Calculated properties

compound & space group & system & expt. & theory & remark & result \\
\hline
KBa2TlI6 (potassium barium thallium iodide) & R3 & Na atom occupying a Ba lattice site (site 1 of 2), 1 out of 8 & - & r2SCAN & - & computed widest gap in the density of states around EF 3.953 eV; computed E_gap (HOMO-LUMO) 0.287 eV \\
NaC & Immm & Mg substituting for Na, 1 in 16 & - & HSE06 & - & computed widest gap in the density of states around EF 4.364 eV; computed E_gap (HOMO-LUMO) 0.000 eV \\
GaAl6P3As4 & Imm2 & - & - & HSE06 & - & computed widest gap in the density of states around EF 2.133 eV; computed E_gap (HOMO-LUMO) 2.133 eV \\
Al3PO7 & R3m & neutral O vacancy (2-fold site), 33-atom cell & - & r2SCAN & - & computed widest gap in the density of states around EF 5.455 eV; computed E_gap (HOMO-LUMO) 5.455 eV \\
BaFeS2O8 & P-3 & neutral interstitial Cu, 36 atoms per supercell & - & r2SCAN & - & computed widest gap in the density of states around EF 1.563 eV; computed E_gap (HOMO-LUMO) 0.024 eV \\
GaSH & P1 & Cd atom occupying a Ga lattice site (site 2 of 2), 1 out of 8 & - & SOGGA11-X & doubtful & computed widest gap in the density of states around EF 2.114 eV \\
In3AlP2Sb2 & Fmm2 & - & - & evGW0@r²SCAN & - & computed widest gap in the density of states around EF 0.509 eV; computed E_gap (HOMO-LUMO) 0.509 eV \\
BaSiSe3 & C2/m & In atom occupying a Si lattice site, 1 out of 8 & - & PBEsol & - & computed widest gap in the density of states around EF 1.869 eV; computed E_gap (HOMO-LUMO) 0.000 eV \\
chalcopyrite CuInTe2 & - & Mo atom occupying an In lattice site, 1 out of 8 & undoped CuInTe2 (I-42d): band gap 0.95 eV & HSE06 & - & computed widest gap in the density of states around EF 0.808 eV; computed E_gap (HOMO-LUMO) 0.808 eV; net spin magnetization integrated over the cell 1 Bohr magnetons; largest on-site spin moment 0.871 Bohr magnetons \\
monoclinic Na3ScF6 & - & Se atom occupying a F lattice site (site 1 of 3), 1 out of 24 & - & PBE0-1/3 & doubtful & computed widest gap in the density of states around EF 3.537 eV \\
ordered Mg0.5Zn0.5Se & Cm & Cd atom occupying a Zn lattice site (site 1 of 4), 1 out of 8 & - & HSE06 & - & computed widest gap in the density of states around EF 2.749 eV; computed E_gap (HOMO-LUMO) 2.749 eV \\
CuIn5S4Se4 & P-42m & neutral antisite S on the Se sublattice, 28 atoms per supercell & CuIn5S4Se4 (phase not stated): band gap 1.3 eV (film, spray pyrolysis) & r²SCAN+D3(BJ)-ATM & - & computed widest gap in the density of states around EF 0.652 eV; computed E_gap (HOMO-LUMO) 0.652 eV \\
La2PoH4 & R-3m & neutral La interstitial, 49-atom cell & - & HSE06 & - & computed widest gap in the density of states around EF 0.780 eV; computed E_gap (HOMO-LUMO) 0.000 eV; net spin magnetization integrated over the cell 1 Bohr magnetons; largest on-site spin moment 0.276 Bohr magnetons \\
ScCd3InO6 (scandium cadmium indium oxide) & R3m & Zn atom occupying an In lattice site, 1 out of 4 & - & r2SCAN & doubtful: the moment doesn't fit the electron count, so bands are partly filled on this k-mesh & computed widest gap in the density of states around EF 0.986 eV; computed E_gap (HOMO-LUMO) 0.000 eV \\
ordered ZnS0.25Te0.75 & R3m & - & - & LDA & - & computed widest gap in the density of states around EF 0.334 eV; computed E_gap (HOMO-LUMO) 0.334 eV \\
M-YTaO4 & C2/c & Fe substituting for Ta, 1 in 4 & undoped YTaO4 (C2/c): band gap 5.0 eV (transmittance) & HISS & - & computed widest gap in the density of states around EF 2.975 eV; computed E_gap (HOMO-LUMO) 2.975 eV; net spin magnetization integrated over the cell 3 Bohr magnetons; largest on-site spin moment 2.799 Bohr magnetons \\